According to HSE03, orthorhombic YScAl₂N₄ (yttrium scandium aluminum nitride) (space group #47) has a computed smallest direct gap of 1.670 eV.
According to PBE0, zinc blende aluminum phosphide (space group #216) has a computed smallest direct gap of 5.144 eV. Experiment gives AlP (F-43m) a smallest direct gap of 3.56 eV (300 K).
At the MS2 level, a sheet of SnBi₂Te₄ (tin bismuth telluride) shows a computed smallest direct gap of 0.898 eV.
According to r2SCAN+rVV10, trigonal ordered WS₀.₇₅Te₁.₂₅ (space group #156) has a computed smallest direct gap of 0.491 eV.
According to HSE06@PBE, ilmenite-type magnesium metagermanate (space group #148) has a computed smallest direct gap of 5.810 eV. Experiment gives MgGeO3 (Pbca) an optical gap of 5.68 eV (polycrystal, 295 K, diffuse reflectance).
According to HSE06 hybrid DFT, monoclinic Ag2 H2 O1 Te1 (space group #6) (remark: doubtful: the step to a band edge, which was taken from another method's bands, may not hold here) has a computed smallest direct gap of 1.014 eV.
According to optB88-vdW, YLuAl2O6 (space group P-3m1) (-3.6% biaxial strain in the (0001) plane, other dimensions held) has a computed smallest direct gap of 4.529 eV.
According to PBE+SOC, a sheet of S1 Se1 Zr1 has a computed smallest direct gap of 0.608 eV.